SnSi₂Ge₃ [P3m1]; PET-OMAD-S (machine-learned potential); shear modulus (Hill average): 32.10 GPa; Young's modulus (Hill average): 82.52 GPa; elastic constant C11: 112.3 GPa; elastic constant C12: 41.05 GPa; elastic constant C13: 36.15 GPa; elastic constant C33: 125.7 GPa
Pb₄Te₂SSe [Pmmm]; r²SCAN; shear modulus (Hill average): 27.60 GPa; Young's modulus (Hill average): 69.24 GPa; Poisson's ratio (Hill average): 0.255; longitudinal speed of sound in a polycrystal: 3.273 km/s; transverse speed of sound in a polycrystal: 1.878 km/s; elastic Debye temperature: 196.2 K
rock-salt sodium bromide; MACE-MPA-0 (machine-learned potential); shear modulus (Hill average): 11.37 GPa; Young's modulus (Hill average): 28.35 GPa; elastic constant C11: 37.73 GPa; elastic constant C12: 9.15 GPa; elastic constant C44: 9.75 GPa; Poisson's ratio (Hill average): 0.247; vs expt.: shear modulus 11.6 GPa, Young's modulus 28 GPa (cubic, 293 K, polycrystalline average calculated from single-crystal elastic data), C11 38.7 GPa (rock-salt, single crystal, 293 K), C12 9.9 GPa, C44 9.7 GPa (rock-salt, single crystal, 293 K), Poisson's ratio 0.254 (rock salt, 300 K, Hill average of single-crystal elastic constants, ultrasonic pulse)
Y₄As₂S₃ [P6̄m2]; GGA-PBEsol; shear modulus (Hill average): 31.83 GPa; Young's modulus (Hill average): 82.78 GPa; elastic constant C11: 116.0 GPa; elastic constant C12: 60.91 GPa; elastic constant C13: 34.06 GPa; elastic constant C33: 132.5 GPa
Ni₄MnAl₃ [Im3̄m]; SevenNet-l3i5 (machine-learned potential) (remark: not the ground state); shear modulus (Hill average): 35.00 GPa; Young's modulus (Hill average): 98.01 GPa; highest zone-centre vibration of the computed cell: 329.9 cm⁻¹; energy of mixing from NiAl and NiMn in the Pm-3m structure: 10.85 meV/atom; Poisson's ratio (Hill average): 0.400
MgCdZn₂O₄ [Pm]; GGA-PBE; shear modulus (Hill average): 34.46 GPa; Young's modulus (Hill average): 93.89 GPa
Ba₂SrCo₃O₆ [C2]; PET-OMat-S (machine-learned potential); shear modulus (Hill average): 28.26 GPa; Young's modulus (Hill average): 76.06 GPa; highest zone-centre vibration of the computed cell: 570.9 cm⁻¹; energy of mixing from BaCoO2 and SrCoO2 in the P3121 structure: 2.105 meV/atom; Poisson's ratio (Hill average): 0.346; longitudinal speed of sound in a polycrystal: 4.792 km/s
WMoS₂Se₂ [Pm]; PBE+D3(BJ); shear modulus (Hill average): 44.53 GPa; Young's modulus (Hill average): 106.9 GPa
Co₄AlFe₃ [Im3̄m]; PET-OMat-S (machine-learned potential); shear modulus (Hill average): 88.38 GPa; Young's modulus (Hill average): 227.2 GPa; energy of mixing from CoFe and CoAl in the Pm-3m structure: 7.360 meV/atom
In₂AlN₃ [Cm]; r2SCAN+D3(BJ)-ATM; shear modulus (Hill average): 73.94 GPa; Young's modulus (Hill average): 192.7 GPa; Poisson's ratio (Hill average): 0.303; Vickers hardness (empirical estimate): 11.16 GPa; longitudinal speed of sound in a polycrystal: 6.555 km/s; transverse speed of sound in a polycrystal: 3.484 km/s
GeSi₂C₂Sn [P3m1]; SevenNet-0 (machine-learned potential); shear modulus (Hill average): 42.25 GPa; Young's modulus (Hill average): 111.2 GPa; elastic constant C11: 163.8 GPa; elastic constant C12: 68.92 GPa; elastic constant C13: 66.76 GPa; elastic constant C33: 172.3 GPa
rock-salt lithium chloride [Fm3̄m]; PET-OMat-S (machine-learned potential); shear modulus (Hill average): 20.50 GPa; Young's modulus (Hill average): 50.71 GPa; elastic constant C11: 51.39 GPa; elastic constant C12: 22.44 GPa; elastic constant C44: 25.89 GPa; Poisson's ratio (Hill average): 0.237; vs expt.: shear modulus 20.04 GPa (rock salt, 300 K, Hill average of measured single-crystal constants, ultrasonic pulse), Young's modulus 47.97 GPa (NaCl structure, polycrystal, 298 K, Voigt-Reuss-Hill average of single-crystal constants, from single-crystal elastic constants), C11 49.27 GPa (single crystal, 300 K), C12 22.8 GPa (single crystal, 300 K), C44 24.6 GPa (NaCl structure, single crystal, 298 K, adiabatic, ultrasonic), Poisson's ratio 0.245 (298 K)